Calculated properties

r2SCAN+U+rVV10 predicts that orthorhombic Tl3V2Cl7 [Cmmm, No. 65] has an average volume per atom of 24.9 Å^3/atom.

r²SCAN gives tetragonal Ti4Nb3In [P4/mmm, No. 123] an average volume per atom of 17.9 Å^3/atom.

r²SCAN predicts that orthorhombic NaNp2F9 [Pnma, No. 62] has an average volume per atom of 13.8 Å^3/atom. In the lab, NaNp2F9 (Pnma) shows a volume of 14.08 Å³/atom (diffraction).

r2SCAN+rVV10 gives orthorhombic AgMnTe2 [Ibam, No. 72] an average volume per atom of 27.5 Å^3/atom.

r2SCAN+rVV10 gives triclinic C24H22I6S6 [P-1, No. 2] an average volume per atom of 14.9 Å^3/atom.

r2SCAN+rVV10 gives monoclinic La2Y3ScTe6 [C2/m, No. 12] an average volume per atom of 29.9 Å^3/atom.

r²SCAN gives orthorhombic Ca2Ag5Al5 [Amm2, No. 38] an average volume per atom of 20.2 Å^3/atom.

r2SCAN+rVV10 gives triclinic C10H8N2O [P-1, No. 2] an average volume per atom of 9.8 Å^3/atom. As measured, it has a volume of 10.71 Å³/atom (294 K, diffraction).

r²SCAN gives cubic MgNiPdIn [F-43m, No. 216] an average volume per atom of 15.6 Å^3/atom.

r2SCAN+rVV10 gives orthorhombic Tl5SeBr2F [Cmc2_1, No. 36] an average volume per atom of 29.7 Å^3/atom.

r²SCAN predicts that CaRhGa5 [P4/mmm] has an average volume per atom of 18.2 Å^3/atom.

r²SCAN predicts that SrMnAl3 [Pm-3m] has an average volume per atom of 21.1 Å^3/atom.

r2SCAN+rVV10 gives monoclinic C8H10N4Se2 [C2/c, No. 15] an average volume per atom of 10.5 Å^3/atom. Measurements on it find a volume of 11.21 Å³/atom (293 K, diffraction).

r²SCAN gives monoclinic Ag5Al [Cm, No. 8] an average volume per atom of 16.9 Å^3/atom.

r2SCAN+rVV10 gives triclinic C12H14ClN3 [P-1, No. 2] an average volume per atom of 9.2 Å^3/atom.

r2SCAN+rVV10 predicts that tetragonal AgAl2Te4 [P-42m, No. 111] has an average volume per atom of 31.2 Å^3/atom.

r²SCAN predicts that orthorhombic Sr3Rh2 [Cmmm, No. 65] has an average volume per atom of 32.5 Å^3/atom.

r2SCAN+rVV10 predicts that K4FeSe4 [P42/nmc] has an average volume per atom of 31.4 Å^3/atom.

r²SCAN predicts that monoclinic Na6CdSn2 [C2/m, No. 12] has an average volume per atom of 29.1 Å^3/atom.

r²SCAN gives monoclinic CuHg2Pt2O6 [C2/m, No. 12] an average volume per atom of 15.7 Å^3/atom.

r²SCAN predicts that tetragonal YIrBN [P4/nmm, No. 129] has an average volume per atom of 12.9 Å^3/atom.

r2SCAN+rVV10 gives monoclinic MnSb2Se4 [C2/m, No. 12] an average volume per atom of 26.1 Å^3/atom.

r²SCAN predicts that orthorhombic Pd5Zn2As [Pbam, No. 55] has an average volume per atom of 14.6 Å^3/atom.

r²SCAN predicts that Ni4Ag2Si7 [C2/m] has an average volume per atom of 13.8 Å^3/atom.